PBE+D3(BJ) run on S2 Se4 Sn2 Ti1 [#156], +2% strain applied along the [112̄0] axis finished: mean transverse strain ε_trans = -0.550 %
vdW-DF-cx run on 1T-PtSe2 [P-3m1], at 1 GPa finished: mean atomic volume = 20.4 A^3/atom; vs lab value: PtSe2 (P-3m1) at ambient pressure: volume 20.18 Å³/atom (diffraction)
DFT (r2SCAN) run on TiWVC2 [R3m], +3.6% biaxial strain in the (0001) plane finished: mean atomic volume = 11.7 A^3/atom
DFT-PBEsol run on Cd1 Mn2 Te3 [#156], -2% strain applied along the [0001] axis finished: density of states N(E) averaged over approximately E_F ± 0.4 eV = 0.321 states/eV per atom, largest local magnetic moment (spin contribution) = 4.156 μB
PBE0 run on ScInCd2Al2O8 [Pm], at 3 GPa finished: calculated smallest direct gap = 3.871 eV
SCAN run on SnSi3CGe3 [Pm], +2% biaxial strain in the (001) plane finished: density of states N(E) averaged over approximately E_F ± 0.2 eV = 0.113 states/eV per atom
DFT-PBEsol run on NaSbO2 [P4mm], -1% biaxial strain in the (110) plane finished: softest optical mode frequency at q = 0 (negative if unstable) = 189.2 1/cm
DFT (LDA) run on B2 LiMg [#221] finished: density of states N(E) averaged over approximately E_F ± 0.2 eV = 0.405 states/eV per atom, Fermi-surface average of v_F = 9.171 10⁵ m/s, Hill-averaged shear modulus G_H = 18.44 GPa, E_Hill = 45.57 GPa, elastic stiffness c11 = 39.80 GPa, elastic stiffness c12 = 23.14 GPa
DFT-PBE run on Co2 Ir1 Ru1 [#12], +1.6% strain applied along the [010] axis finished: density of states N(E) averaged over approximately E_F ± 0.2 eV = 1.470 states/eV per atom, Fermi-surface average of v_F = 3.270 10⁵ m/s, spin polarization near the Fermi level = -9.61 %, largest local magnetic moment (spin contribution) = 1.262 μB, E_strain = 3.711 meV/atom, stress along the uniaxial loading direction (positive for tension) = 5.822 GPa
PET-OMat-S (machine-learned potential) run on Ga1 Ir4 Zr1 [#216] (remark: without LO-TO splitting) finished: highest phonon wavenumber at q = 0 (without LO–TO splitting) = 267 1/cm
DFT-PBEsol run on Hf1 O8 Zr3 [#111], -2% biaxial strain parallel to (110) (remark: doubtful) finished: ε(0) = 49.7
DFT-PBEsol run on Al1 N2 Y1 [#156] (remark: without LO-TO splitting) finished: highest phonon wavenumber at q = 0 (without LO–TO splitting) = 752 1/cm
GLLB-SC run on Cd1 Mg3 O4 [#8], under 6 GPa finished: direction-averaged hole mass m_h (harmonic mean) = 2.550 m_0
DFT-PBE run on Al2 As4 Ga3 Sb1 [#160] finished: mean atomic volume = 24.9 A^3/atom
DFT-PBEsol run on S1 Te1 Zn2 [#156] finished: mean atomic volume = 23.4 A^3/atom
revPBE run on cubic SrTiO₃ finished: calculated smallest direct gap = 2.203 eV; vs lab value: smallest direct gap 3.75 eV (cubic perovskite)
DFT-PBEsol run on NaCl-type CdSe finished: mean atomic volume = 22.4 A^3/atom; vs lab value: CdSe (P63mc): volume 28.05 Å³/atom (diffraction)
PET-OMat-S (machine-learned potential) run on B2 C2 In1 Li1 [#164] finished: softest optical mode frequency at q = 0 (negative if unstable) = -72.01 1/cm
DFT (r2SCAN) run on Ga1 P3 Sc2 [#187] finished: E_form = -0.94 eV/atom
WC run on CoNi3Ge2Si2 [Pm], +1.5% uniaxial strain along [001], other dimensions held finished: density of states N(E) averaged over approximately E_F ± 0.2 eV = 0.318 states/eV per atom
DFT-PBEsol run on Cd1 Cl6 Pt1 [#148] finished: mass density = 4.834 g/cm^3, mean nearest-neighbor separation = 2.365 Å, cell length a = 6.073 Å, c = 16.78 Å, mean first-shell distance at the Cl site = 2.326 Å
hybrid DFT (HSE06) run on VSnS4 [P3m1], -2.25% biaxial strain in the (0001) plane, other dimensions held finished: largest local magnetic moment (spin contribution) = 1.281 μB
DFT (r2SCAN) run on C5 Hf2 Nb2 Ta1 [#12] finished: density of states N(E) averaged over approximately E_F ± 0.2 eV = 0.306 states/eV per atom
PBE+D3(BJ) run on Nb1 S8 W3 [#25], under 8 GPa finished: mean atomic volume = 16.0 A^3/atom
SCAN run on O5 W1 Zr1 [#107] (remark: doubtful) finished: direction-averaged hole mass m_h (harmonic mean) = 1.581 m_0
rVV10 run on C9 Si3 Sn4 [#156], under 2 GPa finished: density of states N(E) averaged over approximately E_F ± 0.4 eV = 0.163 states/eV per atom
DFT-PBEsol run on Ca1 Li4 N2 [#141], -1.2% biaxial strain parallel to (001) finished: ε_⊥ (normal to the (001) plane) = 0.591 %
DFT-PBE run on Cu1 Zr1 [#8], -1.5% biaxial strain parallel to (010) finished: mean atomic volume = 17.3 A^3/atom
DFT (LDA) run on Al2 La1 [#191] (remark: without LO-TO splitting) finished: highest phonon wavenumber at q = 0 (without LO–TO splitting) = 340 1/cm
PET-OMat-S (machine-learned potential) run on YCoS3 [Pm-3m] (remark: without LO-TO splitting) finished: highest phonon wavenumber at q = 0 (without LO–TO splitting) = 289 1/cm
HSE03 run on Ge1 O4 Sn1 [#30] finished: calculated band-gap energy = 2.93 eV
DFT-PBEsol run on Ag1 Mn1 O2 [#63], (001) biaxial strain, ε_∥ = +3%, ε_⊥ = 0 finished: mean nearest-neighbor separation = 1.989 Å, smallest first-neighbour distance of silver = 2.093 Å, distance from Ag to its farthest first-shell neighbor = 2.093 Å